DFT results

Within HSE06, GaAl2As3 in Cc is found to have a magnetic moment of 0.00 μB/atom. Within a hydrogen-like model (on r2SCAN's band mass), interstitial Ag in chalcopyrite silver aluminium selenide (remark: a hydrogen-like estimate) is found to have a DD-RSH-CAM donor ionization energy of 0.03 eV and a deepest defect level from the nearest band edge (DD-RSH-CAM) of 0.03 eV. Within r2SCAN, Fe6AlGe in R-3m is found to have a crystal density of 7.52 g cm⁻³, a signed distance to the hull of all other phases (positive above) of 50 meV per atom, a cohesive energy (E_coh) of 4.51 eV per atom and a DOS(EF) of 0.93 per eV per atom. A (100)-oriented surface of Sc5S2 in C2/c was studied in r2SCAN (remark: on (100), next to Sc), where its H2 dissociation barrier relative to the adsorbed molecule at the r2SCAN level equals 0.00 eV, its E_ads(dissociated H2, adjacent fragments, r2SCAN) equals -2.45 eV and its DFT-r2SCAN transition-state energy for bond cleavage in H2 equals -0.15 eV. Within HSEsol, indium monotelluride in I4/mcm is found to have a magnetic moment of 0.00 μB/atom. Within RPBE, a (010)-oriented surface of NiGeSb in Pbca is found to have a RPBE Ead(COOH) of 0.02 eV. Bi2MgSnO6 in R3 was studied in r2SCAN, where its G equals 44 GPa and its E equals 114 GPa. Within G₀W₀@r2SCAN (with r2SCAN's spin-orbit coupling added), Ba2SrMoO6 in P21/c is found to have a theoretical G0W0+SOC direct band gap of 4.08 eV and a theoretical ΔEg (direct minus fundamental, SOC-corrected G0W0) of 0.06 eV. The (111) surface of CrNi6Cu in P4/mmm was studied in r2SCAN, where its surface energy σ equals 2.40 J/m². A (001)-oriented surface of scheelite strontium tungstate in I41/a was studied in r2SCAN, where its H2O adsorption energy at a metal or metalloid cation site equals -0.80 eV, its CO adsorption energy at a metal or metalloid cation site equals -0.29 eV and its relative energy of adsorption ΔEad(CO) − ΔEad(H2O) at a surface metal or metalloid ion equals 0.52 eV. A (100)-oriented surface of GdFeO3-type YTiO3 was studied in r2SCAN+U, where its ΔE_H* (anion site) equals 0.61 eV. MgScAlO4 in P21/m was studied in RPA on RPBE's orbitals, for r2SCAN+rVV10's lowest face, where its surface energy in the random phase approximation equals 0.60 J/m². Within r2SCAN+rVV10, Rb2AuCd in R3m is found to have a G of 3 GPa and an E of 7 GPa. C3S8 in P-1 was studied in r2SCAN+rVV10, where its enthalpy of formation equals 0.23 eV per atom. Within r2SCAN+rVV10, MgAuIn in P-62m is found to have an enthalpy of formation of -0.40 eV per atom. Within r2SCAN+rVV10, a (10-1)-oriented surface of Bi3TeS6 in P-1 is found to have an E_vac − E_VBM of 5.33 eV. Within r2SCAN, zirconium pyrophosphate in Pnnm is found to have a cell volume per atom of 15.7 Å^3/atom. In the lab, ZrP2O7 (Pbca) shows a volume of 14.01 Å³/atom (diffraction). BaAs2O6 in C2/c was studied in HSE06, where its smallest vertical energy difference, up to 5 eV, between the electron band and the next band near the conduction band edge in HSE06 equals 1.57 eV. Within r2SCAN, Co6Ni5 in P-1 is found to have an elongation of the Wulff polyhedron of 1.008, a flatness of the equilibrium crystal shape of 1.02, a ⟨γ⟩_Wulff of 2.32 J/m², a formation energy at a particle size of 5 nm of 0.209 eV per atom and an equilibrium crystal shape (ECS) sphericity Ψ of 0.92. Within TDDFT on the F centre (PBE0, in an embedded cluster), Sr2SeS in R-3m is found to have a mean F-center absorption energy (TDDFT) of 2.42 eV, a TD-DFT energy of the lowest component of the F-centre absorption band of 2.301 eV and a F-center band splitting (TDDFT) of 0.18 eV. Within HSE06+D3, 4H-tin disulfide in P63mc is found to have a theoretical band-gap energy of 2.00 eV. In the lab, it shows a band gap of 2.22 eV (4-layer polytype, optical absorption). Within HSE06, AgMg2InSe4 in Cm is found to have a theoretical lowest direct bandgap of 1.14 eV, a theoretical band gap including spin-orbit coupling of 1.12 eV, a crystal density of 4.47 g cm⁻³ and a signed distance to the hull of all other phases (positive above) of 26 meV per atom. Fe2Ir in Cmcm was studied in r2SCAN, where its enthalpy of formation equals -0.16 eV per atom. Within r2SCAN, ordered GeSe0.5S0.5 in P21/m is found to have a crystal density of 4.54 g cm⁻³, a signed distance to the hull of all other phases (positive above) of 46 meV per atom and a cohesive energy (E_coh) of 3.53 eV per atom.